First-principles data

## trigonal Pd3PtTe8 (10-10) in P-3m1, no. 164, thickness t = 3.5 Å
HSE06 results
remark: doubtful: this k-mesh is coarse for a metal
ionisation energy: 4.90 eV

## Ba2InGa3Ge4 in P-4m2, Cd substituting for In, 1 in 4
LDA results
density of electronic states g(E) within roughly 0.4 eV on either side of the Fermi level: 0.351 states/eV per atom

## cubic CoCr2Ge in F-43m, no. 216, In_Ge defect, 1/8 substitution
PBEsol results
remark: doubtful
density of electronic states g(E) within roughly 0.4 eV on either side of the Fermi level: 0.978 states/eV per atom
near-EF spin polarization: 68.28 %
cell spin magnetic moment: 7.387 μB
largest atomic spin magnetic moment: 1.702 μB

## tetragonal Nb3Si2 in P4/mbm, no. 127
r²SCAN results
cell volume per atom: 15.9 A^3/atom

## A15 PdV3
PBEsol results
cell volume per atom: 13.4 A^3/atom
experiment: volume = 14.07 Å³/atom (diffraction)

## orthorhombic Sn2PbS2Se in Cmc2_1, no. 36
LAK results
remark: doubtful: it includes the strain energy of another functional's geometry
formation energy: -0.53 eV atom⁻¹

## tetragonal Al2In3Sb5 (100) in I-4m2, no. 119, thickness t = 9.0 Å
r2SCAN+D3(BJ) results
computed energy gap: 0.94 eV

## monoclinic AlZr6C4 in P2_1/m, no. 11, neutral Vac_C defect (site 1 of 2), periodic cell with 44 atoms
r2SCAN+SOC results
density of electronic states g(E) within roughly 0.4 eV on either side of the Fermi level: 0.377 states/eV per atom

## In3GaP2As2 in Fmm2, neutral Ga interstitial, 32-atom cell, from the pure elements
PBEsol results
E_f: 2.26 eV

## TiTe in P4/nmm, neutral Ti-on-Te antisite, 32-atom cell, Ti-rich
r2SCAN+D3(BJ) results
E_f: 1.30 eV

## orthorhombic W6PCl17 in Imm2, no. 44, neutral Vac_Cl defect (site 2 of 8), 24-atom supercell, elemental reference states
SevenNet-l3i5 (machine-learned potential) results
remark: doubtful: it includes the strain energy of another functional's geometry
E_f: 1.94 eV

## Ta4Ru5Zn in P4/mmm, (110) surface, 6.7 Å film
HSE12 results
work function: 4.83 eV

## Sr2BiF2 in I4/mmm, neutral Bi interstitial, 25-atom cell, from the pure elements
r2SCAN+D4+SOC results
E_f: 2.80 eV

## monoclinic Sn3S4Se2 in C2/m, no. 12, isolated sheet, 2L
HSE06@PBE results
computed energy gap: 1.64 eV

## Nb2GaN in P63/mmc, neutral Nb-on-Ga antisite, 32-atom cell, from the pure elements
PBEsol results
E_f: 1.18 eV

## monoclinic CdLiRbS2 in C2/m, no. 12
HLE16 results
direction-averaged hole mass mh (harmonic mean): 1.357 m₀

## monoclinic InKGe2O6 (001) in C2/c, no. 15, thickness t = 8.2 Å
r²SCAN results
ionisation energy: 5.90 eV

## Sc2V3O8 in C2/m, (100) surface, 14.9 Å film
r²SCAN results
average nearest-neighbour interatomic distance: 1.949 Å
slab thickness d between the centres of the outermost atoms: 13.58 Å
smallest interatomic separation: 1.884 Å

## Ga2TeS, isolated sheet
LDA results
ionisation energy: 5.58 eV

## rhombohedral MoZrN2 in R-3, no. 148, Hf_Zr defect (site 2 of 2), 1/12 substitution
TM results
density of electronic states g(E) within roughly 0.4 eV on either side of the Fermi level: 0.316 states/eV per atom

## monoclinic Si2GeSn in P2/m, no. 10
r²SCAN results
Ge–neighbour distance averaged over the 4 closest atoms: 2.495 Å

## monoclinic Hf2InSc3N6 in Pm, no. 6, neutral Vac_Hf defect (site 2 of 2), 24-atom supercell, elemental reference states
r2SCAN+D3(BJ) results
remark: doubtful: it includes the strain energy of another functional's geometry
E_f: 3.87 eV

## tetragonal Ti2Zr3Mg in P4/mmm, no. 123, neutral Zr_Mg defect, periodic cell with 24 atoms
r2SCAN+SOC results
density of electronic states g(E) within roughly 0.4 eV on either side of the Fermi level: 1.192 states/eV per atom

## rhombohedral Zr2PS2 in R-3m, no. 166
LDA results
remark: without LO-TO splitting
highest phonon wavenumber at q = 0 (without LO–TO splitting): 401 cm-1

## monoclinic AgSrO2 in C2/m, no. 12
r²SCAN results
cell volume per atom: 15.5 A^3/atom

## tetragonal K2CsOCl in P4/mbm, no. 127
PBEsol results
modulus of rigidity (Hill average): 11.22 GPa
VRH-averaged elastic modulus E: 28.24 GPa
elastic tensor component C11: 35.20 GPa
elastic tensor component C12: 12.35 GPa
elastic tensor component C13: 8.84 GPa
elastic tensor component C33: 45.43 GPa

## orthorhombic HgCd3Se2S2 in Amm2, no. 38
Stillinger-Weber (force field) results
modulus of rigidity (Hill average): 31.89 GPa
VRH-averaged elastic modulus E: 80.79 GPa
highest zone-center phonon frequency of the computed cell: 361.4 cm-1
excess enthalpy over a mechanical mixture of Amm2 Cd3HgS4 and Amm2 Cd3HgSe4: 4.605 meV/atom
Poisson's ratio from the Hill-averaged bulk and shear moduli: 0.267
polycrystalline longitudinal elastic wave velocity vl: 4.090 km s⁻¹

## monoclinic W2O3I4 in C2/m, no. 12, isolated sheet, 1 layer thick
r²SCAN results
work function: 4.86 eV

## PdAl4Si in I41/amd, (110) surface, 8.4 Å film
r²SCAN results
work function: 4.49 eV

## Ti3GaC in P4/mbm, (100) surface, 5.8 Å film
r²SCAN results
work function: 2.59 eV

## tetragonal IrCr3V4 in P4/mmm, no. 123, Hf_V defect, 1/16 substitution
r²SCAN results
lattice parameter a: 4.163 Å
c lattice constant: 5.897 Å
average distance from the dopant site to its 14 nearest neighbors: 2.777 Å
atomic volume change ΔΩ/Ω0: 1.935 %

## cubic In4RhLa3 in Im-3m, no. 229
LDA+SOC results
density of electronic states g(E) within roughly 0.4 eV on either side of the Fermi level: 1.119 states/eV per atom